Relaxed structures from a DFT study of Se on O's site in MgAl2O4 (Fd-3m)

They can include metastable forms and reference structures, such as a clean host or a free molecule. Learned potentials proposed many of the starting structures, and made any amorphous part.

A periodic cell (Al52Mg26O103Se), relaxed in r2SCAN with forces of up to 0.10 eV/Å left:
182
Lattice="12.1271 4.0424 0 4.0424 0 12.1271 0 -12.1271 4.0424" pbc="T T T"
Mg 9.078 1 1.003
O 1.9 -2.112 1.894
O 9.99 -2.114 1.898
O 4.243 0.076 1.891
O 12.222 0.131 1.885
Al 2.021 -4.008 2.007
Al 8.088 -2.021 2.025
Al 6.101 -0.021 2.005
Al 12.096 2.004 2.047
O 3.929 -4.13 2.121
O 6.193 -1.92 2.131
O 7.986 -0.115 2.138
O 10.171 2.104 2.148
Mg 7.069 -5.04 3.025
Mg 11.087 -0.974 3.015
Mg 3.005 -0.941 3.006
O 6.188 -8.193 3.927
O 3.919 -5.92 3.928
O 11.941 -5.915 3.853
O 2.122 -4.112 3.914
O 10.193 -4.12 3.91
O 7.972 -1.905 3.938
O 6.177 -0.103 3.93
Al 8.093 -8.082 4.022
Al 1.997 -6.005 4.01
Al 10.077 -6.023 4.014
Al 4.036 -4.011 4.028
Al 12.114 -4.001 4.026
Al 6.059 -2.009 4.037
O 11.991 2.119 3.955
O 4.245 -10.224 4.109
O 10.055 -7.969 4.141
O 1.893 -7.868 4.105
O 8.196 -6.177 4.133
O 5.949 -3.918 4.144
O 4.142 -2.1 4.14
O 12.214 -2.069 4.128
Al 8.075 0.003 4.054
Al 10.082 2.019 4.059
O 1.894 0.073 4.249
O 9.975 0.118 4.166
O 8.175 1.916 4.168
Mg 0.5 -11.619 4.541
Mg 5.053 -7.057 5.025
Mg 9.092 -3.019 5.056
Mg 5.056 1.003 5.066
Mg 13.131 1.021 5.061
Se 1.859 -10.259 5.904
O 6.02 -10.214 5.944
O 8.198 -7.975 5.93
O 9.996 -6.173 5.94
O 1.898 -6.097 5.939
O 4.154 -3.915 5.942
O 12.191 -3.83 5.93
O 5.95 -2.125 5.95
Al 12.091 -1.972 6.039
O 8.171 0.12 5.966
O 9.969 1.917 5.969
Al 4.178 -10.105 6.054
Al 10.074 -8.097 6.091
Al 2.01 -7.937 6.051
Al 8.09 -6.058 6.053
Al 6.065 -4.039 6.05
Al 4.042 -2.011 6.057
Al 10.08 0.014 6.074
Al 14.131 4.019 6.108
O 11.936 -8.262 6.202
O 3.946 -8.17 6.176
O 6.176 -5.953 6.157
O 7.974 -4.156 6.158
O 2.133 -1.927 6.192
O 10.19 -1.883 6.168
O 3.928 -0.108 6.194
O 11.994 -0.086 6.171
Mg 11.182 -5.076 7.044
Mg 7.093 -9.076 7.084
Mg 3.046 -5.03 7.07
Mg 7.072 -1.018 7.079
O 3.947 -9.983 7.99
O 2.136 -8.174 7.986
O 10.185 -8.202 7.998
O 7.974 -5.964 7.96
O 6.179 -4.16 7.956
O 3.931 -1.916 7.986
O 12.007 -1.901 7.962
O 10.201 -0.108 7.977
Al 4.042 -8.075 8.083
Al 12.111 -8.09 8.116
Al 6.065 -6.062 8.074
Al 8.099 -4.055 8.067
Al 10.105 -2.032 8.069
Al 4.038 -0.011 8.097
Al 12.109 -0.002 8.076
Al 14.138 1.997 8.071
Al 2.013 -10.108 8.224
O 5.955 -7.968 8.197
O 4.154 -6.162 8.191
O 10.012 -3.953 8.172
O 8.201 -2.148 8.177
O 5.943 0.106 8.199
O 14.026 0.095 8.181
O 12.224 1.905 8.179
O 12.195 -6.186 8.291
Mg 9.083 -7.066 9.111
Mg 5.061 -3.05 9.075
Mg 13.115 -3.024 9.095
Mg 9.095 1.022 9.092
O 4.149 -7.963 9.998
O 12.219 -7.988 10.049
O 5.951 -6.163 9.993
O 8.199 -3.949 9.977
O 9.999 -2.15 9.975
O 12.223 0.099 9.981
O 14.003 1.873 9.956
Al 8.065 -10.097 10.117
Al 6.056 -8.076 10.111
O 14.032 -6.177 10.068
Al 4.04 -6.054 10.1
Al 10.105 -4.054 10.094
Al 8.097 -2.038 10.085
Al 6.097 -0.017 10.075
Al 14.128 -0.02 10.086
O 4.15 0.11 10.057
Al 12.113 2.015 10.077
O 6.158 -9.988 10.23
O 7.959 -8.186 10.23
Al 12.092 -6.077 10.15
O 10.189 -5.956 10.244
O 12.011 -4.155 10.225
O 3.92 -4.137 10.205
O 6.193 -1.943 10.174
O 14.252 -1.91 10.208
O 7.999 -0.127 10.19
O 10.23 2.139 10.193
Mg 15.075 2.961 11.03
Mg 3.042 -9.075 11.139
Mg 11.081 -9.1 11.137
Mg 7.074 -5.046 11.113
Mg 11.116 -1.032 11.091
O 6.203 -0.178 11.936
O 7.96 -9.989 12.028
O 6.155 -8.187 12.024
O 14.259 -8.214 12.048
O 3.926 -5.936 12.007
O 11.992 -5.944 12.036
O 10.205 -4.145 12.018
O 7.998 -1.927 11.993
O 14.253 -0.094 12
O 12.044 2.139 11.991
Al 6.058 -10.098 12.139
Al 8.065 -8.079 12.148
Al 10.083 -6.052 12.143
Al 4.03 -4.026 12.109
Al 12.114 -4.03 12.126
Al 6.092 -2.038 12.095
Al 14.142 -2.011 12.12
Al 8.114 -0.006 12.112
Al 10.146 2.011 12.097
O 4.144 -10.227 12.245
O 5.936 -3.914 12.216
O 14.029 -3.915 12.227
O 4.143 -2.059 12.225
O 12.235 -2.122 12.231
O 10.044 0.102 12.219
O 9.973 -7.968 12.254
O 8.175 -6.167 12.251
Mg 13.121 -7.068 13.122
Mg 5.052 -7.044 13.136
Mg 9.104 -3.02 13.141
O 5.948 -10.217 14.042
O 9.981 -6.167 14.05
O 12.229 -3.921 14.032
Al 4.02 -10.068 14.12
O 8.171 -7.973 14.063
Al 14.136 -4.024 14.131
O 3.917 -8.162 14.231
O 12.024 -8.193 14.249
Al 10.091 -8.079 14.154
Al 8.07 -6.052 14.156
O 6.163 -5.904 14.235
O 14.224 -5.928 14.216
Mg 7.045 -9.113 15.223

A periodic cell (Al52Mg26O103Se, charge +2, atomic moments summing to 1.5 μB), relaxed in r2SCAN:
182
Lattice="12.1271 4.0424 0 4.0424 0 12.1271 0 -12.1271 4.0424" pbc="T T T"
Mg 9.088 1.006 1.012
O 1.898 -2.121 1.894
O 9.991 -2.115 1.905
O 4.161 0.15 1.916
O 12.216 0.128 1.881
Al 2.015 -4.026 2.006
Al 8.082 -2.018 2.02
Al 6.1 -0.016 2.015
O 3.919 -4.143 2.118
O 6.165 -1.903 2.122
O 7.98 -0.112 2.13
Al 12.108 1.997 2.053
O 10.193 2.124 2.147
Mg 7.067 -5.047 3.023
Mg 3.021 -1.001 3.02
Mg 11.104 -0.997 3.026
O 6.177 -8.203 3.927
O 3.913 -5.939 3.928
O 11.969 -5.927 3.883
O 2.117 -4.124 3.911
O 10.208 -4.126 3.929
O 7.961 -1.903 3.927
O 6.165 -0.097 3.918
O 12.013 2.137 3.948
Al 8.09 -8.089 4.017
Al 2.01 -6.01 4.013
Al 10.072 -6.018 4.024
Al 4.037 -4.023 4.028
Al 12.116 -4.021 4.027
Al 6.058 -2.014 4.036
Al 8.079 0.003 4.044
O 10.106 -7.973 4.137
O 8.201 -6.19 4.128
O 5.946 -3.925 4.14
O 4.145 -2.113 4.143
O 12.238 -2.119 4.147
Al 10.093 2.019 4.059
O 4.163 -10.196 4.179
O 1.919 -7.952 4.174
O 1.92 0.147 4.166
O 9.987 0.114 4.155
O 8.188 1.914 4.162
Mg 0.309 -11.813 4.347
Mg 5.053 -7.062 5.022
Mg 9.073 -3.02 5.046
Mg 5.052 0.997 5.06
Mg 13.129 1.011 5.058
Se 1.739 -10.381 5.777
O 8.209 -7.978 5.917
O 9.993 -6.173 5.939
O 1.907 -6.083 5.945
O 4.151 -3.916 5.938
O 5.948 -2.123 5.947
O 6.038 -10.203 5.95
Al 6.061 -4.038 6.048
O 12.264 -3.915 5.955
Al 12.093 -1.977 6.049
O 8.176 0.114 5.952
O 9.977 1.914 5.958
Al 4.246 -10.071 6.086
Al 10.076 -8.087 6.095
Al 2.044 -7.873 6.083
Al 8.08 -6.059 6.05
Al 4.045 -2.014 6.057
Al 10.083 0.004 6.061
Al 14.14 4.028 6.107
O 3.91 -8.206 6.167
O 11.967 -8.235 6.192
O 6.168 -5.962 6.156
O 7.969 -4.16 6.158
O 2.125 -1.906 6.165
O 10.204 -1.915 6.158
O 3.915 -0.104 6.183
O 11.992 -0.1 6.158
Mg 7.122 -9.066 7.09
Mg 11.115 -5.054 7.063
Mg 3.053 -5.006 7.079
Mg 7.069 -1.014 7.073
O 3.908 -9.993 7.952
O 2.124 -8.209 7.951
O 10.205 -8.184 7.992
O 7.967 -5.968 7.958
O 6.167 -4.162 7.957
O 3.913 -1.915 7.985
O 12.007 -1.92 7.95
O 10.195 -0.122 7.961
Al 4.052 -8.063 8.097
Al 12.116 -8.084 8.098
Al 6.062 -6.061 8.071
Al 8.081 -4.05 8.072
Al 10.095 -2.03 8.071
Al 4.03 -0.016 8.095
Al 12.097 -0.008 8.066
Al 14.115 1.993 8.052
O 5.939 -7.982 8.181
O 4.138 -6.177 8.18
O 12.266 -6.156 8.208
O 9.993 -3.943 8.183
O 8.19 -2.141 8.182
O 5.928 0.097 8.202
O 14.006 0.092 8.167
O 12.201 1.901 8.161
Al 2.044 -10.073 8.291
Mg 9.077 -7.066 9.108
Mg 5.062 -3.039 9.078
Mg 13.11 -3.023 9.094
Mg 9.096 1.013 9.073
O 13.964 1.846 9.926
O 4.134 -7.979 9.986
O 12.24 -7.963 10.003
O 5.937 -6.175 9.983
O 8.188 -3.944 9.985
O 9.994 -2.143 9.982
O 12.198 0.086 9.971
Al 8.069 -10.104 10.109
Al 6.055 -8.084 10.108
O 14.04 -6.166 10.085
Al 4.033 -6.053 10.101
Al 12.098 -6.061 10.149
Al 10.097 -4.047 10.098
Al 8.095 -2.034 10.089
Al 6.101 -0.01 10.071
Al 14.109 -0.033 10.075
O 4.144 0.105 10.106
Al 12.088 2 10.064
O 6.15 -9.995 10.217
O 7.955 -8.192 10.216
O 10.209 -5.957 10.216
O 12.015 -4.16 10.215
O 3.911 -4.132 10.198
O 6.189 -1.925 10.193
O 14.248 -1.917 10.203
O 7.994 -0.108 10.206
O 10.201 2.134 10.209
Mg 15.023 2.906 10.981
Mg 11.091 -9.085 11.107
Mg 7.061 -5.053 11.106
Mg 11.097 -1.022 11.11
Mg 3.049 -9.068 11.17
O 7.956 -9.995 12.018
O 6.149 -8.196 12.016
O 14.25 -8.214 12.048
O 3.919 -5.941 12.001
O 11.998 -5.947 12.03
O 10.208 -4.152 12.01
O 7.992 -1.912 12.012
O 6.193 -0.154 11.963
O 14.248 -0.089 11.993
O 12.042 2.132 11.988
Al 6.057 -10.105 12.127
Al 8.068 -8.082 12.128
Al 10.086 -6.057 12.132
Al 4.02 -4.031 12.103
Al 12.114 -4.031 12.129
Al 6.098 -2.047 12.105
Al 14.136 -2.009 12.123
Al 8.097 -0.003 12.113
Al 10.145 2.022 12.101
O 9.98 -7.969 12.238
O 8.176 -6.17 12.236
O 5.924 -3.917 12.214
O 14.028 -3.915 12.239
O 12.229 -2.122 12.233
O 4.139 -2.016 12.223
O 9.999 0.125 12.239
O 4.139 -10.241 12.256
Mg 13.121 -7.062 13.133
Mg 5.046 -7.049 13.123
Mg 9.101 -3.038 13.136
O 5.945 -10.222 14.037
O 8.179 -7.968 14.041
O 9.983 -6.171 14.042
O 12.228 -3.92 14.038
Al 4.029 -10.065 14.12
Al 10.094 -8.077 14.14
Al 8.074 -6.055 14.142
Al 14.135 -4.018 14.14
O 3.932 -8.169 14.247
O 12.023 -8.205 14.248
O 6.157 -5.935 14.248
O 14.241 -5.928 14.237
Mg 7.064 -9.096 15.155

A periodic cell (Al52Mg26O103Se, charge +4), relaxed in r2SCAN with forces of up to 0.10 eV/Å left:
182
Lattice="12.1271 4.0424 0 4.0424 0 12.1271 0 -12.1271 4.0424" pbc="T T T"
Mg 9.095 0.997 1.01
O 1.902 -2.15 1.913
O 10.006 -2.121 1.906
O 12.217 0.099 1.883
O 4.148 0.172 1.934
Al 2.019 -4.045 2.005
Al 8.091 -2.01 2.031
Al 6.103 -0.023 2.014
Al 12.12 1.951 2.042
O 3.916 -4.165 2.133
O 6.171 -1.908 2.123
O 7.989 -0.116 2.13
O 10.209 2.118 2.15
Mg 7.069 -5.047 3.029
Mg 3.03 -1.003 3.008
Mg 11.111 -1.019 3.039
O 12.044 -5.931 3.826
O 6.187 -8.207 3.932
O 2.103 -4.158 3.927
O 10.256 -4.141 3.948
Al 12.143 -4.033 3.921
O 7.967 -1.902 3.93
O 6.177 -0.104 3.915
Al 8.087 -8.099 4.017
Al 2.024 -6.028 4.011
O 3.904 -5.956 3.955
Al 10.082 -6.031 4.001
Al 4.04 -4.029 4.036
Al 6.06 -2.017 4.034
Al 8.084 -0.001 4.04
O 12.019 2.104 3.954
O 10.157 -7.976 4.132
O 8.217 -6.195 4.124
O 5.948 -3.93 4.148
O 4.139 -2.118 4.141
Al 10.093 2.002 4.055
O 4.149 -10.184 4.204
O 1.928 -7.968 4.207
O 12.224 -2.183 4.229
O 10 0.103 4.163
O 1.93 0.177 4.154
O 8.205 1.914 4.154
Mg 0.271 -11.885 4.274
Mg 5.086 -7.063 5.015
Mg 9.079 -3.009 5.03
Mg 5.087 0.985 5.053
Mg 13.159 1.016 5.054
O 6.057 -10.206 5.949
O 8.228 -7.98 5.912
O 10.007 -6.197 5.912
O 4.145 -3.914 5.941
O 5.946 -2.119 5.948
O 9.984 1.934 5.95
O 1.863 -6.099 5.982
Al 8.075 -6.062 6.045
Se 13.016 -6.064 6.042
O 12.386 -4.306 5.976
Al 6.064 -4.031 6.049
Al 4.048 -2.011 6.047
O 8.183 0.115 5.953
Al 4.276 -10.103 6.056
Al 10.088 -8.116 6.078
Al 2.161 -7.844 6.083
Al 12.102 -1.815 6.062
Al 10.064 0.035 6.065
Al 14.156 4.029 6.095
O 12.035 -8.295 6.179
O 3.929 -8.243 6.151
O 6.183 -5.959 6.159
O 7.996 -4.155 6.167
O 2.114 -1.882 6.155
O 10.242 -1.934 6.166
O 3.913 -0.085 6.168
O 11.985 -0.031 6.168
Mg 7.141 -9.073 7.082
Mg 3.061 -4.989 7.093
Mg 10.853 -5.012 7.105
Mg 7.065 -1.006 7.074
O 12.394 -6.135 7.809
O 3.925 -10.009 7.915
O 2.159 -8.218 7.94
O 12.017 -1.932 7.923
O 10.25 -8.162 7.972
O 7.997 -5.956 7.962
O 6.168 -4.155 7.959
O 3.907 -1.904 7.972
O 10.2 -0.119 7.959
Al 14.111 2.004 8.045
Al 12.139 -8.183 8.078
Al 4.097 -8.058 8.098
Al 6.077 -6.057 8.07
Al 8.052 -4.022 8.097
Al 10.083 -2.001 8.099
Al 4.036 -0.014 8.083
Al 12.092 0.028 8.088
O 5.959 -7.983 8.169
O 4.145 -6.188 8.156
O 9.963 -3.891 8.243
O 8.183 -2.117 8.2
O 5.926 0.099 8.205
O 13.992 0.101 8.151
O 12.196 1.924 8.158
Al 2.158 -10.072 8.318
Mg 9.086 -7.079 9.118
Mg 5.067 -3.016 9.082
Mg 13.119 -3.024 9.095
Mg 9.089 1.016 9.082
O 12.226 -7.881 9.938
O 13.957 1.841 9.905
O 4.142 -7.993 9.966
O 5.938 -6.178 9.971
O 8.182 -3.928 10.008
O 9.998 -2.123 10.007
O 12.194 0.09 9.967
Al 8.076 -10.096 10.103
Al 6.071 -8.085 10.104
Al 4.035 -6.052 10.086
O 13.996 -6.131 10.068
Al 10.085 -4.023 10.135
Al 8.089 -2.01 10.117
Al 6.103 0.004 10.089
Al 14.11 -0.033 10.067
O 4.14 0.1 10.107
Al 12.089 2.01 10.069
O 6.163 -9.995 10.204
O 7.965 -8.19 10.215
O 10.249 -5.953 10.206
O 12.027 -4.188 10.209
O 3.913 -4.134 10.182
O 6.182 -1.901 10.221
O 14.252 -1.917 10.189
O 7.983 -0.089 10.231
O 10.204 2.132 10.21
Al 12.109 -6.051 10.33
Mg 15.021 2.866 10.959
Mg 11.093 -9.063 11.096
Mg 7.052 -5.053 11.108
Mg 11.097 -1.001 11.133
Mg 3.059 -9.049 11.176
O 7.967 -9.996 12.007
O 6.159 -8.199 12.001
O 14.238 -8.19 12.024
O 3.923 -5.945 11.98
O 10.214 -4.151 12.023
O 7.979 -1.893 12.038
O 6.173 -0.09 12.032
O 14.256 -0.092 11.983
O 12.053 2.129 11.99
Al 6.071 -10.109 12.112
Al 8.074 -8.086 12.13
O 11.996 -5.938 12.115
Al 4.029 -4.043 12.091
Al 6.099 -2.032 12.126
Al 14.142 -2.006 12.117
Al 8.072 0.02 12.141
Al 10.146 2.018 12.099
O 4.139 -10.244 12.233
O 9.991 -7.955 12.238
O 8.174 -6.166 12.24
Al 10.064 -6.051 12.173
Al 12.114 -4.003 12.166
O 5.924 -3.918 12.22
O 14.022 -3.917 12.236
O 12.234 -2.118 12.238
O 4.143 -2.019 12.223
O 9.986 0.132 12.249
Mg 5.066 -7.04 13.084
Mg 9.088 -3.036 13.15
Mg 13.143 -7.073 13.177
O 5.949 -10.213 14.015
O 8.179 -7.977 14.043
Al 4.049 -10.074 14.078
Al 10.094 -8.082 14.147
O 9.973 -6.172 14.065
Al 14.138 -4.012 14.129
O 12.24 -3.914 14.059
O 3.945 -8.157 14.206
Al 8.072 -6.073 14.155
O 14.266 -5.918 14.242
O 12.026 -8.203 14.26
O 6.147 -5.958 14.265
Mg 7.071 -9.111 15.154

A periodic cell (Al52Mg26O103Se, charge +1, atomic moments summing to 0.7 μB), relaxed in r2SCAN:
182
Lattice="12.1271 4.0424 0 4.0424 0 12.1271 0 -12.1271 4.0424" pbc="T T T"
Mg 9.081 1.008 1.003
O 1.896 -2.112 1.891
O 9.985 -2.111 1.893
O 4.222 0.108 1.913
O 12.215 0.134 1.877
Al 2.015 -4.013 2.001
Al 8.083 -2.019 2.016
Al 6.103 -0.023 2.007
Al 12.099 2.006 2.044
O 3.923 -4.132 2.115
O 6.181 -1.912 2.121
O 7.982 -0.113 2.128
O 10.18 2.119 2.144
Mg 7.064 -5.04 3.019
Mg 3.011 -0.966 3.01
Mg 11.09 -0.982 3.012
O 6.172 -8.196 3.926
O 3.914 -5.927 3.922
O 11.938 -5.915 3.851
O 2.118 -4.117 3.908
O 10.19 -4.117 3.908
O 7.966 -1.903 3.927
O 6.176 -0.101 3.923
O 12.001 2.13 3.946
Al 8.087 -8.083 4.017
Al 1.997 -6.008 4.002
Al 10.069 -6.015 4.007
Al 4.033 -4.015 4.024
Al 12.107 -4.006 4.015
Al 6.057 -2.011 4.034
Al 8.078 0.003 4.046
O 10.076 -7.967 4.134
O 1.898 -7.888 4.112
O 8.193 -6.182 4.125
O 5.945 -3.92 4.139
O 4.141 -2.105 4.14
O 12.218 -2.085 4.129
Al 10.086 2.024 4.054
O 4.164 -10.207 4.179
O 1.917 0.097 4.232
O 9.979 0.12 4.156
O 8.181 1.918 4.163
Mg 0.395 -11.706 4.435
Mg 5.041 -7.06 5.025
Mg 9.08 -3.017 5.047
Mg 5.066 0.987 5.076
Mg 13.128 1.015 5.055
Se 1.806 -10.313 5.846
O 6.037 -10.207 5.947
O 8.201 -7.973 5.92
O 9.989 -6.168 5.934
O 1.901 -6.103 5.937
O 4.148 -3.916 5.938
O 12.209 -3.859 5.931
O 5.946 -2.122 5.947
Al 2.009 -7.931 6.036
Al 8.08 -6.056 6.046
Al 6.058 -4.037 6.045
Al 12.088 -1.977 6.037
O 8.172 0.12 5.956
O 9.972 1.918 5.959
Al 4.232 -10.101 6.109
Al 10.074 -8.086 6.089
Al 4.04 -2.014 6.056
Al 10.08 0.011 6.064
Al 14.132 4.017 6.11
O 3.926 -8.208 6.169
O 11.948 -8.242 6.193
O 6.166 -5.957 6.153
O 7.967 -4.156 6.154
O 2.124 -1.921 6.183
O 10.19 -1.893 6.16
O 3.92 -0.109 6.194
O 11.992 -0.092 6.162
Mg 11.137 -5.054 7.044
Mg 7.11 -9.065 7.087
Mg 3.039 -5.021 7.066
Mg 7.069 -1.014 7.073
O 3.949 -9.995 7.989
O 2.129 -8.218 7.957
O 10.197 -8.188 7.991
O 7.966 -5.964 7.954
O 6.169 -4.159 7.953
O 3.918 -1.916 7.987
O 12.004 -1.91 7.953
O 10.195 -0.112 7.967
Al 4.043 -8.066 8.086
Al 12.121 -8.091 8.099
Al 6.059 -6.059 8.069
Al 8.085 -4.05 8.066
Al 10.097 -2.027 8.066
Al 4.032 -0.014 8.098
Al 12.099 -0.004 8.067
Al 14.122 1.994 8.062
O 5.943 -7.972 8.185
O 4.139 -6.17 8.179
O 12.264 -6.171 8.206
O 9.997 -3.945 8.173
O 8.192 -2.141 8.178
O 5.935 0.104 8.199
O 14.011 0.095 8.172
O 12.206 1.905 8.169
Al 2.068 -10.114 8.269
Mg 9.077 -7.064 9.103
Mg 5.06 -3.041 9.076
Mg 13.118 -3.03 9.078
Mg 9.092 1.019 9.079
O 13.977 1.862 9.941
O 4.136 -7.968 9.987
O 12.222 -7.964 10.016
O 5.939 -6.166 9.983
O 8.19 -3.944 9.977
O 9.993 -2.143 9.975
O 12.204 0.096 9.973
Al 8.067 -10.098 10.111
Al 6.051 -8.078 10.106
O 14.037 -6.172 10.079
Al 4.032 -6.051 10.096
Al 12.101 -6.063 10.136
Al 10.098 -4.047 10.088
Al 8.093 -2.031 10.085
Al 6.098 -0.007 10.072
Al 14.113 -0.025 10.076
O 4.145 0.111 10.08
Al 12.092 2.009 10.07
O 6.155 -9.989 10.224
O 7.955 -8.186 10.218
O 10.205 -5.953 10.211
O 12.013 -4.157 10.205
O 3.911 -4.132 10.197
O 6.189 -1.928 10.182
O 14.245 -1.913 10.197
O 7.995 -0.111 10.201
O 10.2 2.14 10.207
Mg 15.046 2.938 11.002
Mg 11.085 -9.088 11.115
Mg 7.062 -5.046 11.105
Mg 11.1 -1.021 11.097
Mg 3.044 -9.068 11.156
O 7.957 -9.988 12.02
O 6.149 -8.187 12.016
O 14.249 -8.215 12.048
O 3.917 -5.935 11.998
O 11.992 -5.943 12.021
O 10.204 -4.147 12.002
O 7.992 -1.915 12.002
O 6.197 -0.156 11.951
O 14.245 -0.089 11.991
O 12.037 2.139 11.988
Al 6.055 -10.098 12.132
Al 8.064 -8.076 12.132
Al 10.085 -6.053 12.127
Al 4.021 -4.025 12.102
Al 12.111 -4.028 12.118
Al 6.091 -2.036 12.098
Al 14.133 -2.008 12.114
Al 8.1 -0.005 12.119
Al 10.137 2.024 12.104
O 4.139 -10.234 12.247
O 9.975 -7.966 12.239
O 8.177 -6.165 12.234
O 5.927 -3.909 12.209
O 14.022 -3.91 12.223
O 12.225 -2.119 12.224
O 4.139 -2.032 12.22
O 10.013 0.126 12.222
Mg 13.111 -7.065 13.121
Mg 5.045 -7.041 13.125
Mg 9.102 -3.028 13.132
O 5.943 -10.214 14.036
O 8.173 -7.966 14.046
O 9.98 -6.165 14.038
O 12.222 -3.918 14.025
Al 4.014 -10.061 14.116
Al 10.088 -8.073 14.144
Al 8.07 -6.047 14.142
Al 14.128 -4.018 14.127
O 3.913 -8.16 14.225
O 12.015 -8.198 14.246
O 6.159 -5.911 14.23
O 14.219 -5.924 14.212
Mg 7.047 -9.091 15.178

A periodic cell (Al52Mg26O103Se, charge +3, atomic moments summing to 0.8 μB), relaxed in r2SCAN:
182
Lattice="12.1271 4.0424 0 4.0424 0 12.1271 0 -12.1271 4.0424" pbc="T T T"
Mg 9.088 1 1.007
O 1.89 -2.124 1.871
O 10.003 -2.13 1.911
O 4.189 0.15 1.903
O 12.216 0.127 1.879
Al 2.014 -4.036 1.998
Al 8.093 -2.031 2.022
Al 6.125 -0.018 2.006
Al 12.101 1.992 2.032
O 3.922 -4.134 2.116
O 6.167 -1.909 2.122
O 7.993 -0.123 2.129
O 10.191 2.124 2.145
Mg 3.11 -1.087 2.919
Mg 7.061 -5.043 3.033
Mg 11.118 -1.01 3.027
O 6.17 -8.205 3.924
O 3.918 -5.939 3.926
O 12.034 -5.948 3.941
O 2.119 -4.117 3.907
O 10.237 -4.139 3.947
O 7.969 -1.907 3.927
O 6.168 -0.097 3.913
O 12.042 2.184 3.923
Al 8.08 -8.086 4.012
Al 2.018 -6.017 4.014
Al 10.091 -6.023 4.044
Al 4.036 -4.028 4.03
Al 12.145 -4.039 4.05
Al 6.069 -2.012 4.039
Al 8.09 -0.001 4.042
Al 10.088 2.015 4.048
O 10.088 -7.975 4.125
O 8.205 -6.185 4.123
O 5.939 -3.915 4.144
O 12.255 -2.133 4.144
O 10.005 0.117 4.147
O 4.16 -10.201 4.189
O 1.937 -7.99 4.207
O 4.14 -2.103 4.156
O 8.192 1.91 4.156
Mg 0.319 -11.858 4.291
Mg 5.047 -7.068 5.022
Mg 9.086 -3.025 5.043
Mg 5.053 1.002 5.056
Mg 13.13 1.027 5.051
O 6.054 -10.204 5.949
O 8.193 -7.974 5.91
O 9.984 -6.175 5.944
O 1.917 -6.08 5.94
O 4.144 -3.901 5.94
O 5.941 -2.106 5.948
O 8.189 0.115 5.946
O 9.995 1.923 5.942
Se 1.754 -10.71 6.003
Al 8.07 -6.051 6.041
Al 6.059 -4.031 6.05
O 12.285 -3.92 5.97
Al 12.102 -1.979 6.042
Al 4.273 -10.065 6.075
Al 10.04 -8.088 6.069
Al 2.033 -7.869 6.081
Al 4.045 -2.007 6.06
O 10.215 -1.915 6.149
O 12.003 -0.094 6.149
Al 10.094 0.004 6.054
O 3.887 -8.229 6.162
O 11.906 -8.214 6.151
O 6.159 -5.956 6.151
O 7.967 -4.154 6.152
O 2.115 -1.858 6.167
O 3.874 -0.083 6.177
Mg 7.129 -9.067 7.091
Mg 3.059 -5.009 7.074
Mg 11.111 -5.042 7.051
Mg 7.088 -1.017 7.068
O 1.892 -11.727 7.604
O 7.964 -5.961 7.948
O 12.009 -1.912 7.941
O 3.904 -9.971 7.954
O 2.126 -8.157 7.958
O 10.181 -8.177 7.987
Al 12.033 -8.05 8.047
O 6.17 -4.156 7.953
O 3.913 -1.908 7.986
O 10.203 -0.119 7.95
Al 4.074 -8.043 8.092
Al 6.067 -6.053 8.069
Al 8.087 -4.048 8.068
Al 10.102 -2.029 8.063
Al 4.059 -0.022 8.142
Al 12.097 -0.008 8.058
Al 14.123 1.964 8.079
O 5.946 -7.979 8.173
O 4.147 -6.172 8.175
O 12.253 -6.126 8.238
O 10 -3.945 8.182
O 8.203 -2.144 8.18
O 5.937 0.088 8.198
O 14.011 0.088 8.163
O 12.215 1.908 8.155
Al 2.046 -9.933 8.323
Mg 9.055 -7.055 9.107
Mg 5.064 -3.045 9.077
Mg 13.096 -2.987 9.104
Mg 9.107 1.014 9.061
O 12.337 -7.986 9.921
O 13.962 1.828 9.933
O 4.134 -7.984 9.979
O 5.94 -6.178 9.981
O 8.202 -3.954 9.983
O 10.011 -2.153 9.979
O 12.199 0.079 9.963
Al 8.076 -10.106 10.103
Al 6.059 -8.085 10.106
O 14.076 -6.218 10.067
Al 4.04 -6.054 10.101
Al 12.089 -6.051 10.137
Al 10.107 -4.052 10.092
Al 8.113 -2.044 10.084
Al 6.133 -0.021 10.066
Al 14.109 -0.044 10.082
O 4.164 0.095 10.129
Al 12.085 1.993 10.065
O 6.152 -9.998 10.215
O 7.955 -8.196 10.212
O 10.222 -5.977 10.212
O 12.041 -4.169 10.215
O 3.911 -4.136 10.198
O 6.207 -1.94 10.179
O 14.256 -1.921 10.21
O 8.019 -0.119 10.193
O 10.202 2.131 10.204
Al 14.142 -8.08 10.359
Mg 15.005 2.901 10.977
Mg 11.114 -9.08 11.084
Mg 7.065 -5.057 11.102
Mg 11.107 -1.029 11.111
Mg 3.077 -9.073 11.184
O 6.214 -0.169 11.937
O 7.965 -9.997 12.008
O 6.151 -8.201 12.012
O 12.024 -5.978 12.01
O 3.926 -5.95 12.003
O 10.233 -4.17 12.002
O 8.008 -1.92 12.013
O 14.253 -0.098 11.997
O 12.043 2.131 11.986
Al 6.071 -10.107 12.126
O 14.258 -8.211 12.148
Al 8.073 -8.084 12.122
Al 10.094 -6.068 12.13
Al 4.023 -4.04 12.1
Al 12.134 -4.043 12.133
Al 6.109 -2.058 12.081
Al 14.146 -2.019 12.13
Al 8.114 -0.005 12.092
Al 10.147 2.02 12.094
O 9.995 -7.974 12.224
O 8.185 -6.171 12.23
O 5.924 -3.923 12.207
O 14.044 -3.934 12.248
O 12.24 -2.136 12.235
O 4.137 -2.01 12.214
O 10.013 0.123 12.233
O 4.148 -10.257 12.271
Mg 5.055 -7.056 13.128
Mg 9.124 -3.057 13.12
Mg 13.115 -7.034 13.202
O 5.968 -10.233 14.033
O 8.185 -7.969 14.033
O 9.993 -6.172 14.036
O 12.243 -3.941 14.042
Al 4.063 -10.068 14.146
Al 10.094 -8.082 14.135
Al 8.081 -6.055 14.137
Al 14.159 -4.026 14.158
O 3.959 -8.185 14.266
O 12.015 -8.212 14.251
O 6.166 -5.94 14.25
O 14.281 -5.933 14.271
Mg 7.076 -9.1 15.156
